Computed values

Calculations on ScGa2AlN4 (I-4) with LDA yield a computed band gap of 2.96 eV.
Experiment gives In2O3 (cubic, Ia-3) a band gap of 2.8 eV. With LDA, we obtain for In<sub>2</sub>O<sub>3</sub> (Pbcn) a computed band gap of 0.91 eV.
Calculations on FeNi (P4<sub>2</sub>/mmc) (relaxed from Pmmm) with HSE06 yield a computed band gap of 0.00 eV.
With HSE06+D3(BJ), we obtain for C<sub>4</sub>H<sub>10</sub>N<sub>2</sub>S<sub>4</sub> (P2<sub>1</sub>/c) (at 2 GPa) a computed band gap of 1.11 eV.
With r²SCAN+rVV10, we obtain for C<sub>2</sub>Cl<sub>2</sub>FNS (P2<sub>1</sub>2<sub>1</sub>2<sub>1</sub>) ((001) in-plane biaxial strain of +3.6%) a computed band gap of 3.95 eV.
Calculations on CuCoAgIr (P3m1) (at the lattice parameters of IrRhCoCu) with LDA yield a computed band gap of 0.00 eV.
As measured, CuBS2 (I-42d) has an optical gap of 3.61 eV (at an unstated temperature, by diffuse reflectance, on a powder). With PBEsol+D3, we obtain for CuBS<sub>2</sub> (P2<sub>1</sub>) (uniaxially strained by -0.75% along [001]) a computed band gap of 1.16 eV.
With HISS, we obtain for Al<sub>3</sub>Pu (R-3m) (remark: not the ground state) a computed band gap of 0.00 eV.
With PBEsol, we obtain for Sc5BiSe4 (Immm) (+1% biaxial strain in the (001) plane, other dimensions held) a computed band gap of 0.00 eV.
With PBEsol+DMFT, we obtain for Ni<sub>5</sub>Cd (Cmmm) a computed band gap of 0.00 eV.
Calculations on Al<sub>7</sub>Mo<sub>6</sub> (R-3m) (uniaxially strained by -2% along [0001]) with HSE06 yield a computed band gap of 0.00 eV.
With HSE06, we obtain for MnKCl<sub>3</sub> (Pm-3m) ((111) in-plane biaxial strain of -2%) a computed band gap of 5.42 eV.
Calculations on Co<sub>5</sub>Ru<sub>2</sub> (R-3m) with PBEsol yield a computed band gap of 0.00 eV.
With PBEsol+DMFT, we obtain for NiCo6Ge (P-6m2) (+0.75% biaxial strain in the (0001) plane) a computed band gap of 0.00 eV.
Calculations on LaScAg2Cd2P4 (P3m1) with SCAN yield a computed band gap of 0.77 eV.
Calculations on Sm4SbSe3 (I4/mmm) with r2SCAN yield a computed band gap of 0.00 eV.